compound; symmetry; experimental value; method; remark; result
K2CrO3; Cmcm; -; r2SCAN; -; "theoretical density 2.76 g/cc; cohesion energy 4.30 eV atom⁻¹"
PrNiO3; P21/c; -; HSE06; 4f levels left out; calculated energy band gap 2.28 eV
Y3Ca2Si3; P63/mcm, No. 193; -; r2SCAN; -; volume 25.5 Å3/atom
CrUB4; Pbam, No. 55; -; r2SCAN; -; "theoretical density 9.40 g/cc; E_hull (compound itself excluded from the hull) -3 meV atom⁻¹; cohesion energy 6.19 eV atom⁻¹; D(EF) 0.42 per eV per atom"
Ga2InY2; P4/mbm, No. 127; -; r2SCAN; -; magnetic moment 0.00 μ_B/atom
Ti3AlTlO8; R-3m, No. 166; -; r2SCAN+rVV10; -; formation energy from the elements -2.94 eV atom⁻¹
ordered Cs0.2Rb0.8Br; I4/mmm, No. 139; -; r2SCAN+rVV10; -; formation energy from the elements -1.98 eV atom⁻¹
MoO3H3; R3c, No. 161; -; r2SCAN+U+rVV10; -; "theoretical density 4.05 g/cc; E_hull (compound itself excluded from the hull) -1 meV atom⁻¹"
ZnGdI5; P4/n, No. 85; -; r2SCAN; -; "site magnetic moment (max.) 7.00 μ_B; magnetization 0.00 T; energy gain of the FM state over the most stable alternative spin configuration -1 meV per magnetic atom"
CaB2C2; I4/mcm, No. 140; -; r2SCAN; -; magnetic moment 0.00 μ_B/atom
hexagonal BaF2; -; BaF2 (fluorite, Fm-3m): smallest direct gap 11.0 eV (single crystal, Γ15-Γ1 interband transition, above exciton peak, reflection spectra); r2SCAN; -; calculated smallest valence-to-conduction band separation at the same k-point 6.82 eV
Eu3O3Br2; R-3m, No. 166; -; PBE; -; calculated energy band gap 0.00 eV
trirutile Cr2TeO6; -; volume 10.35 Å³/atom (diffraction); r2SCAN+U; -; volume 10.4 Å3/atom
ordered In0.5Ga0.5S; P63mc, No. 186; -; r2SCAN+rVV10; -; "theoretical density 4.32 g/cc; E_hull (compound itself excluded from the hull) 43 meV atom⁻¹; cohesion energy 3.66 eV atom⁻¹"
Pb2Te2O7; Ima2, No. 46; -; r2SCANh; -; formation energy from the elements -1.05 eV atom⁻¹
SrC6; R-3m, No. 166; -; r2SCAN; -; magnetic moment 0.00 μ_B/atom